Crystal  Symmetry  Case  Method  Remark  Result  lab value
WMo₃S₈  #187  +2.25% shear strain between [1-100] and [0001]  r2SCAN+D3(BJ)  -  mean nearest-neighbour distance 2.400 Å; shortest bond length from S to its first coordination sphere 2.399 Å; maximum first-shell S–neighbour separation r_max 2.406 Å  -
Zr₂MoWGe₄Si₄  #21  -  r2SCAN meta-GGA  -  mean atomic volume 16 Å3/atom  -
In2B3P5  Imm2  -  PET-OMAD-S (machine-learned potential)  without LO-TO splitting  highest Γ-point phonon frequency 725 cm⁻¹  -
Cs₂PuBrCl₅  #8  -  r2SCAN meta-GGA  doubtful: it includes the strain energy of another functional's geometry  Cs₂PuCl₆–Cs₂PuBr₆ mixing energy (P3̄m1 endmembers as reference) 2.336 meV atom⁻¹  -
BaAlAu₂Zn  #119  -  HSE06 hybrid DFT  -  mean atomic volume 23 Å3/atom  -
YPd  Cmcm  -1.2% uniaxial strain along [010]  MEAM (force field)  -  strain energy E_s 1.936 meV atom⁻¹; uniaxial stress (tension positive) -2.403 GPa  -
zinc-blende InP  -  -  TPSS  -  mean atomic volume 26 Å3/atom  volume = 25.03 Å³/atom (diffraction)
C₅P₄  #161  -  r2SCAN meta-GGA  doubtful: it includes the strain energy of another functional's geometry  ΔH_f 1.1 eV/atom  -
SnSi5  I-4m2  -1.5% uniaxial strain along [001]  WC  -  strain energy E_s 1.546 meV atom⁻¹; uniaxial stress (tension positive) -1.458 GPa  -
CrF₄  #14  -  optB86b-vdW  -  calculated band gap 0.0 eV  -
Cd₂Zn₃Se₃Te₂  #160  -  Stillinger-Weber (force field)  -  C44 23.25 GPa; isotropic Poisson ratio (VRH) 0.307; polycrystalline P-wave velocity 4.100 km s⁻¹; transverse acoustic velocity v_T in polycrystalline form 2.162 km s⁻¹; Θ_D (elastic) 240.4 K  -
Rb₄AuI₂Cl  #10  -  r2SCAN+D3(BJ)-ATM+SOC  -  ΔH_f -1.5 eV/atom  -
IrPdNi₂Si₂  #99  -  SevenNet-l3i5 (machine-learned potential)  without LO-TO splitting  highest Γ-point phonon frequency 423 cm⁻¹  -
Hf₄Mo  #166  -  r2SCAN meta-GGA  -  mean atomic volume 21 Å3/atom  -
Cu₇Si  #225  -  GFN1-xTB (tight binding)  -  mean atomic volume 14 Å3/atom  -
ZrIrCu  Cmcm  at 5 GPa  HSE06 hybrid DFT  -  density of states within about 0.2 eV of the Fermi energy 0.465 states/eV per atom  -
Mn₂CoSn  #216  -1.2% uniaxial strain along [111]  PBEsol+DMFT  -  largest screened d-shell local moment in the paramagnetic phase 3.546 μB; largest instantaneous d-shell magnetic moment 3.699 μB  -
AuIn₂Sn₂Sb  #166  -  GGA-PBEsol  -  mean atomic volume 25 Å3/atom  -
MgAg₂ZrSe₄  #121  -  r2SCAN meta-GGA  -  mean atomic volume 27 Å3/atom  -
AlB₅N₆  #156  +1.5% biaxial strain in the (0001) plane  HSE06+BSE  -  binding energy of the first direct exciton 0.751 eV; lowest bright exciton energy 5.798 eV; refractive index at 589 nm including excitonic effects 2.150  -
Ba2GaTaO6  Fm-3m  on the lattice of Ba2InTaO6  r2SCAN+D3(BJ)-ATM  -  lowest q = 0 optical phonon frequency ν_opt (minus sign if imaginary) 76.53 cm⁻¹; average ε_∞ 4.559; orientationally averaged refractive index in the long-wavelength limit 2.135; birefringence n_∥ − n_⊥ relative to the optic axis 0.000  -
YFe2Ga2C  P4/mmm  +1.5% biaxial strain in the (001) plane  SOGGA  -  density of states within about 0.2 eV of the Fermi energy 0.720 states/eV per atom; strain energy E_s 7.608 meV atom⁻¹; average of the two in-plane principal stresses (tension taken as positive) 5.878 GPa  -
V₅Mo₂  #166  -  GGA-PBEsol  -  B_0 219 GPa  -
Cu₂CdSnSeTe₃  #8  -3% uniaxial strain along [010]  GGA-PBEsol  -  density of states within about 0.2 eV of the Fermi energy 0.074 states/eV per atom; strain energy E_s 4.728 meV atom⁻¹; uniaxial stress (tension positive) -1.776 GPa  -
LiScS2  P-3m1  -  r2SCAN0  -  calculated band gap 3.4 eV  -
Pt2Co4AlGa5  I4/mmm  -  GGA-PBEsol  -  ΔH_f -0.4 eV/atom  -
PtCl₃I  #12  -  HSE06+D3(BJ)  doubtful  ΔH_f -0.6 eV/atom  -
SrS3  Aea2  -  PBEsol+D3  -  ΔH_f -1.3 eV/atom  -
rutile SnO₂  -  +0.75% biaxial strain in the (100) plane  ωB97X  -  calculated minimum direct energy gap 7.723 eV  unstrained SnO2 (tetragonal, P42/mnm): band gap = 3.6 eV
KAlSbH  #160  -  GGA-PBEsol  -  B_0 28 GPa  -
La₂RuGaSb  #123  -  r2SCAN meta-GGA  -  ρ 6.720 g/cm3; mean nearest-neighbour distance 2.767 Å; a-axis lattice constant 5.420 Å; c-axis lattice parameter 4.798 Å; mean Ru-site bond distance (CN = 2) 2.399 Å  -
As₂SSe₂  #166  -  r2SCAN+D3(BJ)  -  lowest q = 0 optical phonon frequency ν_opt (minus sign if imaginary) 59.55 cm⁻¹  -